{"compound": "LaMg2Hg", "space_group": "Fm-3m", "method": "DFT (r2SCAN)", "bulk modulus [GPa]": 48}
{"compound": "NaPt2RhO6", "space_group": "R3, rhombohedral", "method": "DFT (r2SCAN)", "bulk modulus [GPa]": 63}
{"compound": "A15 Ti3Ir", "space_group": "Pm-3n", "system": "no spin", "method": "DFT (r2SCAN)", "bulk modulus [GPa]": 177}
{"compound": "C15 ZrZn2", "space_group": "Fd-3m", "method": "DFT-PBE", "bulk modulus [GPa]": 105}
{"compound": "tetragonal SrMoO4", "method": "DFT (r2SCAN)", "bulk modulus [GPa]": 73, "measured": "bulk modulus 71 GPa (scheelite, powder, 300 K, high-pressure x-ray diffraction)"}
{"compound": "Na2PdC2", "space_group": "P-3m1", "method": "DFT (r2SCAN)", "bulk modulus [GPa]": 49}
{"compound": "GdAgGe", "space_group": "P-62m", "method": "DFT (r2SCAN)", "bulk modulus [GPa]": 88}
{"compound": "BaY2NiO5", "space_group": "Immm", "method": "DFT (r2SCAN)", "bulk modulus [GPa]": 146}
{"compound": "B9O13Cl", "space_group": "P21", "method": "r²SCAN+rVV10", "bulk modulus [GPa]": 53}
{"compound": "α-PbO2-type GeO2", "space_group": "Pbcn", "method": "DFT (r2SCAN)", "bulk modulus [GPa]": 263, "measured": "bulk modulus 256 GPa (powder, diamond-anvil X-ray diffraction)"}
{"compound": "FeO(OH)", "space_group": "Pca21, orthorhombic", "method": "DFT (r2SCAN)", "bulk modulus [GPa]": 154, "measured": "FeO(OH) (goethite, Pnma): bulk modulus 140.3 GPa (298 K, fitted with K' = 4.6, diamond anvil cell XRD)"}
{"compound": "Li2ZrSb2", "space_group": "P-3m1, trigonal", "method": "DFT (r2SCAN)", "bulk modulus [GPa]": 48}
{"compound": "CaCu3Al4O12", "space_group": "Im-3", "method": "DFT (r2SCAN)", "bulk modulus [GPa]": 222}
{"compound": "Hf2Ga", "space_group": "I4/mcm, tetragonal", "method": "DFT (r2SCAN)", "bulk modulus [GPa]": 125}
{"compound": "GdMgAu2", "space_group": "P63/mmc, hexagonal", "method": "DFT-PBE", "bulk modulus [GPa]": 80}
{"compound": "LuZr4Tl3", "space_group": "I4/mcm, tetragonal", "method": "DFT (r2SCAN)", "bulk modulus [GPa]": 94}
{"compound": "RbF3", "space_group": "R-3m, rhombohedral", "method": "r²SCAN+rVV10", "bulk modulus [GPa]": 30}
{"compound": "ZnNiO2", "space_group": "I41/amd, tetragonal", "method": "DFT (r2SCAN)", "bulk modulus [GPa]": 205}
{"compound": "Cu3Au-type Pt3Sn", "method": "DFT (r2SCAN)", "bulk modulus [GPa]": 222}
{"compound": "VMoSeS3", "space_group": "P3m1", "method": "r²SCAN+rVV10", "bulk modulus [GPa]": 52}
{"compound": "V3CrSi8", "space_group": "C222", "system": "no spin", "method": "DFT (r2SCAN)", "bulk modulus [GPa]": 191}
{"compound": "LiYBe2O4", "space_group": "I-4, tetragonal", "method": "DFT (r2SCAN)", "bulk modulus [GPa]": 149}
{"compound": "ordered K0.5Na0.5AgO2", "space_group": "Pmmn, orthorhombic", "method": "DFT (r2SCAN)", "bulk modulus [GPa]": 41}
{"compound": "LaAgAu", "space_group": "P-62m, hexagonal", "method": "DFT (r2SCAN)", "bulk modulus [GPa]": 79}